- Pd$_{3}$Ti in No. 139, substitutional Au impurity at the Pd site (site 2 of 2), 1-in-24 replacement: HSE06 DOS within ~0.4 eV of E$_{F}$ 0.326 states/eV per atom
- Co$_{2}$Fe$_{3}$Mn in No. 65: vdW-DF-cx magnetic moment 2.1 μB per atom
- Ca2Ru2O7 in I41/amd, Ga substituting for Ca, 1 in 8: rev-vdW-DF2 DOS within ~0.4 eV of E$_{F}$ 0.541 states/eV per atom
- B8 aluminum phosphide, substitutional Sb impurity at the P site, 1-in-18 replacement: PBEsol substitution energy E$_{sub}$ 1.4 eV
- BiSn$_{2}$SbSe$_{5}$(010) surface in No. 8, 11.7 Å thin film: PBEsol electron affinity (EA) 4.0 eV
- Cu$_{2}$SiTe$_{4}$ in No. 121, substitutional I impurity at the Te site, I doping level: 5%: LDA DOS within ~0.4 eV of E$_{F}$ 0.594 states/eV per atom
- TlKTe$_{2}$ in No. 140, substitutional In impurity at the Tl site, 1-in-8 replacement: r²SCAN substitution energy E$_{sub}$ -0.9 eV
- Ga$_{3}$PdCa$_{3}$Ge$_{2}$ in No. 157: mBEEF DOS within ~0.4 eV of E$_{F}$ 0.313 states/eV per atom
- ordered CdSe$_{0.75}$Te$_{0.25}$ in No. 156, neutral Cd antisite on the Te site (site 1 of 2), 48-atom simulation cell: r2SCAN+D3(BJ)-ATM (remark: doubtful: the moment doesn't fit the electron count, so bands are partly filled on this k-mesh) total magnetic moment per cell 1.556 μB, largest local magnetic moment (spin contribution) 0.170 μB
- Zn$_{2}$Rh$_{4}$TiGe in No. 123, neutral Ti antisite on the Rh site, 32-atom simulation cell, with respect to the elemental phases: r²SCAN ΔE$_{f}$ 1.6 eV
- MoNbO$_{4}$(100) surface in No. 119, 6.0 Å thin film: HSE12s+SOC theoretical band gap E$_{g}$ 0.0 eV
- uranium trialuminide in No. 221, substitutional Sn impurity at the Al site, 1-in-24 replacement: PBEsol (remark: not the ground state) DOS within ~0.4 eV of E$_{F}$ 1.583 states/eV per atom, spin polarization P close to the Fermi level 45.17 %, largest local magnetic moment (spin contribution) 1.748 μB
- ordered LaPd$_{2}$Zn$_{0.5}$Hg$_{1.5}$ in No. 21: BEEF-vdW volume per atom 23 A^3/atom
- ordered Rb$_{0.5}$K$_{0.5}$N$_{2}$(010) surface in No. 12, 6.7 Å thin film: r²SCAN mean nearest-neighbour (NN) spacing 1.704 Å, film thickness measured between the outermost atomic centers 4.561 Å, closest atom–atom distance 1.146 Å
- SnTi$_{2}$ in No. 194, substitutional Cu impurity at the Sn site, 1-in-12 replacement: HSE06 (remark: doubtful) substitution energy E$_{sub}$ 1.4 eV
- Pt$_{4}$TaSe$_{7}$Te$_{3}$ in No. 156, substitutional P impurity at the Se site (site 5 of 7), 1-in-21 replacement: rev-vdW-DF2 DOS within ~0.4 eV of E$_{F}$ 0.395 states/eV per atom
- AlB3N4 in P-43m, Ge substituting for B, 1 in 12: r²SCAN theoretical maximum bandgap in the neighbourhood of the Fermi energy 3.881 eV, theoretical HOMO-LUMO gap 0.000 eV
- ordered HfAs$_{0.5}$P$_{0.5}$ in No. 166: SOGGA DOS within ~0.4 eV of E$_{F}$ 0.387 states/eV per atom
- PtZrGe(001) surface in No. 62, 3.8 Å thin film: r²SCAN workfunction 3.7 eV
- ordered In$_{0.5}$Ga$_{1.5}$NAs(11-20) surface in No. 160, 9.1 Å thin film: PBEsol theoretical minimum direct band gap 0.398 eV
- NbSc$_{2}$Si$_{2}$(100) surface in No. 127, 13.7 Å thin film: r²SCAN mean nearest-neighbour (NN) spacing 2.594 Å, film thickness measured between the outermost atomic centers 12.54 Å, closest atom–atom distance 2.413 Å
- indium monosulfide in No. 58, substitutional Bi impurity at the S site, 1-in-16 replacement: HSE06 theoretical maximum bandgap in the neighbourhood of the Fermi energy 0.998 eV, theoretical HOMO-LUMO gap 0.000 eV; vs experimental value: undoped InS (orthorhombic, Pnnm): band gap = 2.11 eV (single crystal, 10 K, optical absorption)
- PdCoRh$_{2}$Sc$_{4}$ in No. 166, neutral Co antisite on the Pd site, 32-atom simulation cell, with respect to the elemental phases: PBEsol ΔE$_{f}$ 1.1 eV
- ordered WS$_{1.5}$Te$_{0.5}$ in No. 12: PET-MAD-S 1.6+D3(BJ) (machine-learned potential) volume per atom 20 A^3/atom
- Hf$_{3}$Se$_{2}$ in No. 139, freestanding sheet, 2-layer-thick film: optB86b-vdW DOS within ~0.2 eV of E$_{F}$ 0.311 states/eV per atom
- NiCu2Al2 in Cm, (010) surface, 7.1 Å film: HSE06 workfunction 4.4 eV
- Ga$_{3}$Pd$_{4}$Ca$_{2}$Si in No. 115: MACE-MPA-0 (machine-learned potential) (remark: doubtful: it relaxed to a cell whose proportions differ from the given one's by over 8%) elastic tensor component C$_{44}$ 23.25 GPa, Voigt-Reuss-Hill Poisson ratio ν$_{VRH}$ 0.398
- NbVCo2 in P4/mmm, Fe substituting for Co, 1 in 16: PBEsol (remark: doubtful) substitution energy E$_{sub}$ -0.2 eV
- MnNi3Te2Se2 in Cmm2: MS1 (remark: doubtful: it includes the strain energy of another functional's geometry) ΔH$_{f}$ -0.2 eV per atom
- Ir$_{2}$TiScLa(100) surface in No. 119, 6.4 Å thin film: r²SCAN DOS within ~0.2 eV of E$_{F}$ 0.780 states/eV per atom
- cubic NbBaO$_{3}$: LDA DOS within ~0.4 eV of E$_{F}$ 0.250 states/eV per atom
- radium tin fluoride RaSnF6 in R-3, (11-20) surface, film thickness 7.6 Å: HISS+SOC theoretical band gap E$_{g}$ 8.8 eV